Calculated properties

SrIr2P2 (I4/mmm)
functional: optB86b-vdW
average volume per atom: 18.5 Å^3/atom

PbGe3Se6 (Pm, monoclinic)
functional: r²SCAN+rVV10
average volume per atom: 24.3 Å^3/atom

Cd5TiSc4 (P4/mmm, tetragonal), -1% biaxial strain in the (110) plane
functional: r2SCAN
remark: doubtful
average volume per atom: 20.9 Å^3/atom

HfS3 (Cmcm, orthorhombic), -1% biaxial strain in the (010) plane
functional: HSE06+D3
average volume per atom: 20.6 Å^3/atom

WBi2O6 (C2/m, monoclinic)
functional: PBEsol
average volume per atom: 13.8 Å^3/atom
experimental value: volume 14.40 Å³/atom (diffraction)

Al4W (I4/m, tetragonal)
functional: LDA
average volume per atom: 14.8 Å^3/atom

Sn2WZrS8 (C2/m, monoclinic)
functional: PBEsol
average volume per atom: 22.6 Å^3/atom

GeSc2Te4 (I-4m2, tetragonal)
functional: rev-vdW-DF2
average volume per atom: 28.8 Å^3/atom

ThSi2-type BaGe2 (I41/amd, tetragonal)
functional: r2SCAN
average volume per atom: 28.2 Å^3/atom
experimental value: volume 27.76 Å³/atom (diffraction)

Pb2STe (Pmc21, orthorhombic)
functional: WC
average volume per atom: 36.0 Å^3/atom

TaCo5Al4 (P4/mmm), at 6 GPa
functional: PBEsol
average volume per atom: 11.4 Å^3/atom

Zr2Te (Cmcm, orthorhombic), +1.5% biaxial strain in the (010) plane
functional: r2SCAN
average volume per atom: 22.8 Å^3/atom

SrPdSi2 (Cmcm)
functional: HSE06
average volume per atom: 19.9 Å^3/atom

SnCoIrCr (F-43m, cubic)
functional: PBEsol
average volume per atom: 14.3 Å^3/atom

GeSiC (Ima2, orthorhombic), at 9 GPa
functional: r2SCAN
average volume per atom: 12.7 Å^3/atom

GaCuF4 (P-43m, cubic), at 4 GPa
functional: LDA
average volume per atom: 13.2 Å^3/atom